GaV4S8 (F-43m); PBEsol; V spin moment 0.11 μ_B; vs measured: GaV4S8 (rhombohedral lacunar spinel, R3m): ordered moment 0.22 μB (for V, 1.5 K, powder neutron diffraction)